Calculated properties

## ordered In0.5Ga0.5N in No. 26, (010) facet, 17.7 Å thin film
PBE results
ionization potential: 5.10 eV

## Ga3Te2S, free-standing 2D crystal
HSE06 results
ionization potential: 5.67 eV

## BaHCl, thin (100)-oriented layer, around 9 angstroms thick, outermost barium swapped out for strontium
PBE+D3 results
ionization potential: 5.62 eV

## ScYAlN3 in No. 156, (11-20) facet, 7.9 Å thin film
LDA results
ionization potential: 3.43 eV

## ZnO in No. 136, (100) facet, 11.0 Å thin film
HSE06@PBE results
ionization potential: 7.13 eV
measured: ZnO (P63mc): ionisation energy 7.92 eV

## CrCS in No. 31, (100) facet, 4.3 Å thin film
PBEsol results
remark: doubtful
ionization potential: 5.13 eV

## BiOBr, free-standing 2D crystal
PBEsol results
ionization potential: 7.18 eV

## ThGeO4 in I41/amd, (100) surface, 10.9 Å film
PBEsol results
ionization potential: 7.04 eV

## WMo2S6, free-standing 2D crystal
PBE results
ionization potential: 5.85 eV

## InCu3O2 in No. 166, (0001) facet, 9.8 Å thin film
PBEsol results
ionization potential: 4.65 eV

## InScAl2O6 in No. 14, (001) facet, 10.3 Å thin film
vdW-DF-cx results
ionization potential: 6.99 eV

## Ir2SbAsS2 in No. 4, (001) facet, 11.8 Å thin film
PBEsol results
ionization potential: 4.99 eV

## In5P4As in Imm2, (100) surface, 4.2 Å film
r2SCAN results
ionization potential: 5.57 eV

## Cs2SnI6 in Fm-3m, (111) surface, 20.0 Å film
HSE06+D3(BJ) results
ionization potential: 6.27 eV
measured: Cs2SnI6 (Fm-3m): ionisation energy 5.94 eV (powder, 300 K, UPS)

## CrBr3, free-standing 2D crystal
PBE results
ionization potential: 6.27 eV

## zinc-blende GaAs, (110) facet, 16.0 Å thin film
PBE+D3(BJ) results
ionization potential: 4.87 eV
measured: ionisation energy 5.5 eV (zinc blende, single crystal, (110) face, cleaved in UHV)

## ordered Cd0.5Hg0.5S in No. 160, (11-20) facet, 8.4 Å thin film
PBEsol results
ionization potential: 5.85 eV

## PtS2 in No. 164, free-standing 2D crystal, 3 ML
PBEsol results
ionization potential: 5.39 eV

## TiO2-B, (100) facet, 11.7 Å thin film
PBE results
ionization potential: 7.51 eV
measured: TiO2 (anatase, I41/amd): ionisation energy 7.3 eV (valence band maximum relative to vacuum)

## ordered InAs0.5P0.5 in No. 156, (11-20) facet, 8.4 Å thin film
PBE0@PBE results
ionization potential: 5.93 eV

## galena (PbS), (001) facet, 9.0 Å thin film
PBE results
ionization potential: 4.51 eV
measured: PbS (Fm-3m): ionisation energy 5 eV (photoemission threshold)

## SiV2MoO10 in No. 81, free-standing 2D crystal, 2 ML
vdW-DF-C09 results
ionization potential: 8.30 eV

## Be2PI in No. 160, free-standing 2D crystal, 2 ML
r2SCAN+D3(BJ)-ATM results
remark: doubtful
ionization potential: 5.35 eV

## γ-GaSe in No. 160, free-standing 2D crystal, 2 ML
r2SCAN+D3(BJ) results
ionization potential: 5.73 eV
measured: GaSe (phase not stated): ionisation energy 5.4 eV